| Compound | Space group | Case | Theory | Mean atomic volume [A^3/atom] | expt. |
|---|---|---|---|---|---|
| C54 TiGe2 | Fddd | - | r2SCAN | 15.8 | volume 15.97 Å³/atom (diffraction) |
| Sc2Ni8AlIn | Immm | - | r2SCAN | 13.7 | - |
| delafossite PtCoO2 | - | biaxial ε∥ = -1.2%, (0001) plane | SCAN | 9.9 | - |
| Sn5Si2C | P3m1 | under an applied pressure of 4 GPa | PET-OMAD-S (machine-learned potential) | 24.1 | - |
| KMgCuS2 | P2/c | under an applied pressure of 1.5 GPa | HSE06 | 22.8 | - |
| Be2Si2Bi3Sb | C2 | - | r2SCAN | 26.5 | - |
| BaCa3Zn4Ge4 | C2/m | -2.4% [001] uniaxial strain | vdW-DF2 | 25.3 | - |
| Fr2KInH2F4 | I4/mmm | - | HSE06 | 20.7 | - |
| GaAlPSb | P-4m2 | at 4.5 GPa | r2SCAN | 23.1 | - |
| In3GaPAs3 | R3m | - | PET-OMAD-S (machine-learned potential) | 26.2 | - |
| BeZn3S4 | R3m | +0.8% [1-100] uniaxial strain | PET-OMat-S (machine-learned potential) | 18.8 | - |
| Na2SnCl5F | Cm | - | r²SCAN+D3(BJ)-ATM | 23.0 | - |
| ZnHgSeTe | P3m1 | biaxial ε∥ = +1.5%, (001) plane | rev-vdW-DF2 | 30.6 | - |
| HfZr3Sn2N2 | P3m1 | - | MACE-MPA-0 (machine-learned potential) | 17.3 | - |
| NaSnAs | P63mc | - | rev-vdW-DF2 | 27.5 | - |
| SrPd4Ag | F-43m | - | PET-MAD-S 1.6 (machine-learned potential) | 18.4 | - |
| Sr2N2Cl | C2/c | -2% biaxial strain in the (001) plane | r²SCAN+rVV10 | 19.0 | - |
| Si2MoWO10 | P-1 | - | B1WC | 12.7 | - |
| KRb3SeTe | R3m | - | mBEEF | 47.0 | - |
| K2AlF6 | P-3m1 | - | LDA | 12.5 | - |
| famatinite-type Cu3AsSe4 | - | - | PET-MAD-S 1.6 (machine-learned potential) | 21.4 | - |
| CdZn5S4Se2 | P3m1 | at 2 GPa | PBEsol | 20.5 | - |
| Ba2CuTeO6 | I4/mmm | - | PBEsol | 13.3 | Ba2CuTeO6 (I4/m): volume 13.50 Å³/atom (diffraction) |
| Zn2STe | R3m | - | AM05 | 23.5 | - |